Calculated properties

Compound & Space group & System & Theory & Remark & Result & expt. \\
\hline
Zr$_5$CN$_4$ & R$\bar{3}$m & - & PET-OMAD-S (machine-learned potential) & - & polycrystalline shear modulus in the Voigt-Reuss-Hill approximation 139.2 GPa; Young's modulus (Voigt–Reuss–Hill average) 348.1 GPa; elastic constant C$_{11}$ 410.1 GPa; elastic constant C$_{12}$ 129.5 GPa; elastic constant C$_{13}$ 160.1 GPa; elastic constant C$_{33}$ 372.8 GPa & - \\
Sn2GeSiO8 & P1 & - & rigid-ion Morse (force field) & - & mean atomic volume 10 A^3/atom & - \\
TiNbC$_2$ & P4/mmm & - & LDA+SOC & - & density of states within about 0.2 eV of the Fermi energy 0.330 states/eV per atom; average Fermi velocity 6.119 10⁵ m/s & - \\
RuNi$_3$Ge$_2$Si$_2$ & Pm & (001) biaxial strain, ε = -1% & PBEsol & - & a 5.431 Å; cell parameter along the b axis 3.072 Å; lattice constant c 6.099 Å; density ρ 7.809 g/cm3; average nearest-neighbor distance 2.325 Å; shortest Ge–neighbor distance in the first coordination shell 2.337 Å & - \\
AgSbF$_2$Br$_2$ & P4mm & - & LDA & doubtful: it relaxed to a cell whose proportions differ from the given one's by over 8% & density of states within about 0.2 eV of the Fermi energy 0.095 states/eV per atom & - \\
BaHfN2 & R3m & - & PW91 & - & mean atomic volume 20 A^3/atom & - \\
SrAl$_2$HfO$_6$ & Imm2 & -3% uniaxial deformation along [100] & PBE & - & mean atomic volume 10 A^3/atom & - \\
Cr$_3$AsO$_7$ & R3m & - & PBE+U & - & maximum spin magnetic moment on a single atom 2.980 Bohr magnetons & - \\
InB5As6 & Amm2 & at 6 GPa & rev-vdW-DF2 & - & mean atomic volume 17 A^3/atom & - \\
B2 YRh & Pm$\bar{3}$m & pressure: 2 GPa & r2SCAN & - & mean atomic volume 20 A^3/atom & YRh (Pm-3m) at ambient pressure: volume 19.77 Å³/atom (diffraction) \\
GeSbCl & P3m1 & - & HSE06 & - & theoretical band gap 0.0 eV & - \\
NbSiC$_2$ & R3m & - & PET-OMAD-S (machine-learned potential) & - & mean atomic volume 12 A^3/atom & - \\
FeCoNi & Amm2 & -3% biaxial strain in the (001) plane & PBEsol & - & a 3.922 Å; cell parameter along the b axis 2.377 Å; lattice constant c 13.26 Å; density ρ 9.318 g/cm3; average nearest-neighbor distance 2.377 Å; shortest Ni–neighbor distance in the first coordination shell 2.377 Å & - \\
Cu2InScO4 & P-3m1 & - & PBE & doubtful & hole effective mass (harmonic mean over directions) 2.527 m0 & - \\
YInN2 & I41/amd & - & PBE & - & theoretical minimum direct band gap 1.223 eV & - \\
RuAgCu & P3m1 & - & PET-OMat-S (machine-learned potential) & - & heat of formation 0.3 eV per atom & - \\
Sb4S3Se3 & P21/m & -1% biaxial strain in the (001) plane & PET-MAD-S 1.6+D3(BJ) (machine-learned potential) & - & mean atomic volume 26 A^3/atom & - \\
hexagonal diamond elemental silicon & P6$_3$/mmc & - & HSE06 & - & theoretical band gap 1.0 eV & band gap 1.2 eV (4-layer polytype, optical transmission) \\
TiTaRuCu & P4mm & - & PBE & - & density of states within about 0.2 eV of the Fermi energy 0.580 states/eV per atom; average Fermi velocity 2.773 10⁵ m/s; polarization-averaged intraband plasma energy 3.344 eV; basal-plane Drude plasma energy ħω_p 3.655 eV; c-axis unscreened plasma energy 2.612 eV; orientationally averaged ρλ figure of merit 20.01 10⁻¹⁶ Ω m² & - \\
Pd$_4$Al$_3$Pb & R3 & - & SCAN & - & density of states within about 0.2 eV of the Fermi energy 0.200 states/eV per atom & - \\
CdZnO2 & P3m1 & - & HSE06+D3(BJ) & - & theoretical band gap 1.2 eV & - \\
Sr$_2$ZrRuO$_6$ & P4/mmm & - & PBE & - & mean atomic volume 13 A^3/atom & - \\
Ge$_3$As$_4$ & I$\bar{4}$3d & - & PBE & doubtful: it includes the strain energy of another functional's geometry & E − E(P63/m) -18.69 meV atom⁻¹ & - \\
Mn2AlBi & Pmn21 & - & PET-OMat-S (machine-learned potential) & without LO-TO splitting & highest Γ-point phonon frequency 303 1/cm & - \\
lithium nitrate & R3m & - & HSE06@PBE & - & theoretical band gap 4.7 eV & - \\
O3-NaCrO2 & R-3m & - & PBEsol & not the ground state & maximum spin magnetic moment on a single atom 2.827 Bohr magnetons & - \\
PbSiCl$_6$ & P312 & [11$\bar{2}$0], [0001] shear strain component = +0.75% & PBE+D3(BJ) & - & theoretical minimum direct band gap 3.592 eV & - \\
GaAlNSb & Pmm2 & - & PBEsol & - & density ρ 5.248 g/cm3; average nearest-neighbor distance 2.133 Å; a 3.137 Å; cell parameter along the b axis 4.053 Å; lattice constant c 5.785 Å; average Sb-site bond length (4 nearest neighbors) 2.778 Å & - \\
zirconium(IV) sulfide & P2$_1$/c & ε = +1.5% along [001], all other strain components zero & GFN1-xTB (tight binding) & doubtful & electron effective mass m* 3.48 m0 & - \\
HfZrNi$_2$Al$_2$ & P$\bar{6}$2m & - & PET-OMat-S (machine-learned potential) & without LO-TO splitting & highest Γ-point phonon frequency 354 1/cm & - \\
MgMnSc$_4$Se$_8$ & F$\bar{4}$3m & - & PBEsol & - & heat of formation -1.4 eV per atom & - \\
ZrPtS$_2$Se$_2$ & - & atomically thin sheet & LDA & doubtful & electron affinity 4.9 eV & - \\